Calculations on tetragonal TiRhCu₂ [P4/nmm] with PBEsol yield a mean atomic volume of 13 Å³ per atom.
With PET-OMat-S (machine-learned potential), we obtain for rhombohedral Na₂ScInI₆ [R3] a mean atomic volume of 41 Å³ per atom.
With r2SCAN+D3(BJ)-ATM, we obtain for cubic Ga₈SbP₇ [F4̄3m] a mean atomic volume of 21 Å³ per atom.
Calculations on rhombohedral CaAgSeCl [R3̄m] with MACE-MPA-0+D3(BJ) (machine-learned potential) yield a mean atomic volume of 24 Å³ per atom.
Calculations on tetragonal CdSiBi₂ [I4̄2d] (-2% uniaxial strain along [100]) with PET-OMat-S (machine-learned potential) yield a mean atomic volume of 35 Å³ per atom.
Calculations on trigonal Cd₃Mg₃S₂Se₄ [P3̄m1] with PBEsol yield a mean atomic volume of 20 Å³ per atom.
With r2SCAN, we obtain for monoclinic Zn₈SnGe₃O₁₆ [Cm] a mean atomic volume of 11 Å³ per atom.
Calculations on trigonal Cd₂OS [P3m1] (at 1.5 GPa) with HSE06 yield a mean atomic volume of 20 Å³ per atom.
With PBEsol, we obtain for orthorhombic Y₂ScInN₄ [Pmmm] (at 10 GPa) a mean atomic volume of 13 Å³ per atom.
With HSE06, we obtain for tetragonal PdNiSn₄ [P4/mmm] (at 4 GPa) a mean atomic volume of 21 Å³ per atom.
With PBEsol, we obtain for Cd2Mg2SSe3 [Amm2] a mean atomic volume of 26 Å³ per atom.
With r2SCAN, we obtain for alpha-ZnP2 [P43212] a mean atomic volume of 20 Å³ per atom. As measured, ZnP2 (P43212) has a volume of 19.82 Å³/atom (diffraction).
Calculations on rhombohedral YIrH₆ [R3̄m] with HSE06 yield a mean atomic volume of 8 Å³ per atom.
With HSE06, we obtain for tetragonal CaNiSn [P4/nmm] a mean atomic volume of 23 Å³ per atom.
With HSE06, we obtain for trigonal Si₃C [P3m1] a mean atomic volume of 15 Å³ per atom.
With PBEsol, we obtain for LiPdAl2 [Fm-3m] a mean atomic volume of 14 Å³ per atom. Measurements on LiPdAl2 (Fm-3m) find a volume of 13.81 Å³/atom (diffraction).